First-principles data

When cubic Ra$_{2}$LuNbO$_{6}$ (radium lutetium niobium oxide) [Fm$\bar{3}$m] is calculated with G0W0 with the Bethe-Salpeter equation (from r2SCAN), the computed optical gap by G0W0 and the Bethe-Salpeter equation is 4.07 eV, the energy of the lowest direct exciton by G0W0 and the Bethe-Salpeter equation is 4.09 eV and the computed binding energy of the exciton that the optical gap counts is 0.76 eV.

When cubic Li$_{2}$BeF$_{4}$ (lithium beryllium fluoride) [Fd$\bar{3}$m] is calculated with G0W0 with the Bethe-Salpeter equation (from r2SCAN), the computed optical gap by G0W0 and the Bethe-Salpeter equation is 12.78 eV, the energy of the lowest direct exciton by G0W0 and the Bethe-Salpeter equation is 12.78 eV and the computed binding energy of the exciton that the optical gap counts is 1.94 eV.

When LiBO2 (P21/c) is measured, the optical gap is 7.56 eV (vacuum-UV transmission cutoff). We ran G0W0 with the Bethe-Salpeter equation (from r2SCAN) on orthorhombic LiBO$_{2}$ [P2$_{1}$2$_{1}$2$_{1}$] (remark: estimated for the indirect exciton, with the direct one at 10.43 eV) and found that its computed optical gap by G0W0 and the Bethe-Salpeter equation is 10.23 eV.

We ran G0W0 with the Bethe-Salpeter equation (from r2SCAN) on Ba2HfZrO6 [Fm-3m] and found that its computed optical gap by G0W0 and the Bethe-Salpeter equation is 4.95 eV, its energy of the lowest direct exciton by G0W0 and the Bethe-Salpeter equation is 4.95 eV and its computed binding energy of the exciton that the optical gap counts is 0.45 eV.

We ran G0W0 with the Bethe-Salpeter equation (from r2SCAN) on RbYO2 [R-3m] (remark: estimated for the indirect exciton, with the direct one at 5.62 eV) and found that its computed optical gap by G0W0 and the Bethe-Salpeter equation is 5.45 eV.

When Ti2N2BrCl [Pc] is calculated with G0W0 with the Bethe-Salpeter equation (from r2SCAN), the computed optical gap by G0W0 and the Bethe-Salpeter equation is 3.21 eV, the energy of the lowest direct exciton by G0W0 and the Bethe-Salpeter equation is 3.27 eV and the computed binding energy of the exciton that the optical gap counts is 0.55 eV.

We ran G0W0 with the Bethe-Salpeter equation (from r2SCAN) on tetragonal CsNa$_{2}$BP$_{2}$ [I4/mmm] and found that its computed optical gap by G0W0 and the Bethe-Salpeter equation is 3.00 eV, its energy of the lowest direct exciton by G0W0 and the Bethe-Salpeter equation is 3.06 eV and its computed binding energy of the exciton that the optical gap counts is 0.57 eV.

In the lab, ZrSiO4 (I41/amd) shows a band gap of 7.1 eV (estimate from synchrotron-excited luminescence spectra). We ran G0W0 with the Bethe-Salpeter equation (from r2SCAN) on tetragonal ZrSiO$_{4}$ [I4$_{1}$/amd] (remark: estimated for the indirect exciton, with the direct one at 6.53 eV) and found that its computed optical gap by G0W0 and the Bethe-Salpeter equation is 6.24 eV.

We ran G0W0 with the Bethe-Salpeter equation (from r2SCAN) on KHSO5·H2O [C2/c] and found that its computed optical gap by G0W0 and the Bethe-Salpeter equation is 5.71 eV, its energy of the lowest direct exciton by G0W0 and the Bethe-Salpeter equation is 5.71 eV and its computed binding energy of the exciton that the optical gap counts is 3.83 eV.

We ran G0W0 with the Bethe-Salpeter equation (from r2SCAN) on monoclinic CaP$_{2}$N$_{4}$ [P2$_{1}$] (remark: estimated for the indirect exciton, with the direct one at 5.97 eV) and found that its computed optical gap by G0W0 and the Bethe-Salpeter equation is 5.88 eV.

We ran G0W0 with the Bethe-Salpeter equation (from r2SCAN) on Li3PS4 [I-42m] and found that its computed optical gap by G0W0 and the Bethe-Salpeter equation is 4.18 eV, its energy of the lowest direct exciton by G0W0 and the Bethe-Salpeter equation is 4.18 eV and its computed binding energy of the exciton that the optical gap counts is 0.88 eV.

When cristobalite-type BPO$_{4}$ [I$\bar{4}$] is calculated with G0W0 with the Bethe-Salpeter equation (from r2SCAN) (remark: estimated for the indirect exciton, with the direct one at 10.24 eV), the computed optical gap by G0W0 and the Bethe-Salpeter equation is 9.98 eV.